Computed values

KSmO₂ in R-3m by r²SCAN → E_form -2.91 eV per atom
ordered In₀.₇₅Ga₁.₂₅O₃ in Ia-3d by HSE06+D3 → E_form -1.86 eV per atom
La2NiOsO6 in R-3 by r²SCAN → E_form -2.45 eV per atom
CdInSbTe in Pmn2₁ by r²SCAN → E_form -0.39 eV per atom
NbSe5 in P-1 by r2SCAN+rVV10 → E_form -0.48 eV per atom
CaNbB₄ in Pbam by r²SCAN → E_form -0.41 eV per atom
CoIr₃ in I4/mmm by r²SCAN → E_form 0.00 eV per atom
half-Heusler ScAuSn in F-43m by r²SCAN → E_form -0.85 eV per atom
Hf₁₁N₁₂ in P-1 by r²SCAN → E_form -1.91 eV per atom
HfWRe in I4mm by r²SCAN → E_form -0.22 eV per atom
Ti₈Si in C2/m by PBEsol → E_form -0.15 eV per atom
TiMoTc₂ in Fm-3m by r2SCAN+rVV10 → E_form -0.40 eV per atom
CaZr₄Te₂Se₆ in C2/m by r²SCAN → E_form -1.56 eV per atom
Sr₉Pb₃O₂ in P-3m1 by r²SCAN → E_form -1.30 eV per atom
Li₇Mg₆ in R-3m by r²SCAN → E_form -0.05 eV per atom
Zr₂CoSi₂ in C2/m by r²SCAN → E_form -0.90 eV per atom
In2AsS in P4/mmm by r²SCAN → E_form -0.44 eV per atom
Ca₃Zr₂O₇ in Cmc2₁ by r²SCAN → E_form -3.51 eV per atom
Hf₈ON₂ in C2/m by r2SCAN+rVV10 → E_form -1.31 eV per atom
RhSb₃ (rhodium triantimonide) in Im-3 by r2SCAN+rVV10 → E_form -0.43 eV per atom; vs observed: formation enthalpy -135.2 kJ/mol, or -0.3503 eV/atom (powder, high-temperature direct synthesis calorimetry)
y-yttrium disilicate by r²SCAN → E_form -3.50 eV per atom
Chevrel Mo₃Se₄ by PBEsol → E_form -0.55 eV per atom
Zr₃Tc₂Al in P-3m1 by r²SCAN → E_form -0.49 eV per atom
Y₂GeS in R-3m by r²SCAN → E_form -1.69 eV per atom